DFT results

DFT-LDA run on trigonal MoRuIrO6 [P-3m1], P-3m1 site ordering, fraction of unlike pairs = 0% finished: computed band gap Eg = 0.00 eV
HSE06 hybrid DFT run on Zr8Ir5RhFe2 [Cm] finished: computed band gap Eg = 0.00 eV
ωB97X run on C4H7BrINO2 [Cc] finished: computed band gap Eg = 8.70 eV
GW (G0W0 from r2SCAN) run on tetragonal Na2La2SbCl5 [I4/mmm], at 1 GPa finished: computed band gap Eg = 0.36 eV
GW (G0W0 from r2SCAN) run on Mg4S2I3Br [Cm] finished: computed band gap Eg = 4.31 eV
SOGGA11 run on orthorhombic Cu2GaMnSe4 [Fmm2] finished: computed band gap Eg = 0.00 eV
rVV10 run on C4Br2F6Te [C2/c], at 3 GPa finished: computed band gap Eg = 2.01 eV
HSE06 hybrid DFT run on trigonal Pb5SnS5Te [P3m1], -1.5% isotropic strain within the (0001) plane finished: computed band gap Eg = 0.23 eV
CAM-B3LYP run on trigonal CaAt2 [P-3m1], +3% isotropic strain within the (0001) plane finished: computed band gap Eg = 6.30 eV
HSE06 hybrid DFT run on Ba2PdS [P4/mmm] finished: computed band gap Eg = 0.22 eV
HSE06 hybrid DFT run on MnPbSb2O8 [Cmmm], on the lattice of MnSnSb2O8 finished: computed band gap Eg = 0.00 eV
HSEsol run on tetragonal Ta4Ru2NiPdSn4 [I-4] finished: computed band gap Eg = 0.85 eV
HSE06 hybrid DFT run on tetragonal IrMo4Al5 [P4/mmm] finished: computed band gap Eg = 0.00 eV
r2SCAN+rVV10 run on tetragonal InMnOSe [P4/nmm] finished: computed band gap Eg = 0.00 eV
r2SCAN+D3(BJ) run on monoclinic AlSBr [C2/m] finished: computed band gap Eg = 3.72 eV
AM05 run on hexagonal FePdNi [P-6m2] finished: computed band gap Eg = 0.00 eV
LAK run on monoclinic AgCrP2S6 [P2/c], +2.4% axial strain in the [001] direction (remark: not the ground state) finished: computed band gap Eg = 1.38 eV; vs experiment: unstrained AgCrP2S6 (P2/c): optical gap 1.32 eV (300 K, absorption onset from transmission and reflection)
HSE06 hybrid DFT run on tetragonal Zn2GeSiN4 [I-4] finished: computed band gap Eg = 4.02 eV
DFT-LDA run on Ti2N2S [Cmc21], -2% uniaxial strain along [001] finished: computed band gap Eg = 1.24 eV
HSE06 hybrid DFT run on MgTiTe2 [P63/mmc] finished: computed band gap Eg = 0.18 eV
DFT (PBEsol) run on hexagonal NbAuGa [P-6m2], using the ZrAuGa cell parameters finished: computed band gap Eg = 0.00 eV
HSE06 hybrid DFT run on monoclinic CoPdNi2Si4 [Pm], +3% isotropic strain within the (001) plane finished: computed band gap Eg = 0.00 eV
MN15-L run on monoclinic HfPdNi2Si4 [Pm] finished: computed band gap Eg = 0.00 eV
BEEF-vdW run on CdGa4P4S [R3m], +0.75% biaxial strain in the (10-10) plane finished: computed band gap Eg = 1.38 eV
DFT-LDA run on trigonal LaIrSbO6 [P312], -3% isotropic strain within the (0001) plane finished: computed band gap Eg = 0.00 eV
MS1 run on tetragonal Pd2NiIn [P4/mmm], using the Pd2AuIn cell parameters finished: computed band gap Eg = 0.00 eV
SCAN+rVV10 run on tetragonal Rh2CoBi [I4/mmm], two-up, one-down spin sequence finished: computed band gap Eg = 0.00 eV
v2-sregTM run on SnTe [Pm-3m], at 4 GPa finished: computed band gap Eg = 0.00 eV; vs experiment: SnTe (Fm-3m) at ambient pressure: band gap 0.18 eV
GW (G0W0 from HSE06) run on monoclinic CsAlS2 [C2/c], -2.25% axial strain in the [010] direction finished: computed band gap Eg = 5.71 eV
HSE06 hybrid DFT run on Ti2Nb3Ni5 [P4/mmm] finished: computed band gap Eg = 0.00 eV
DD-PBE0 run on rhombohedral NaCdF3 [R3c] finished: computed band gap Eg = 8.33 eV
SOGGA run on orthorhombic Y2FeC [Immm], +1% isotropic strain within the (001) plane finished: computed band gap Eg = 0.00 eV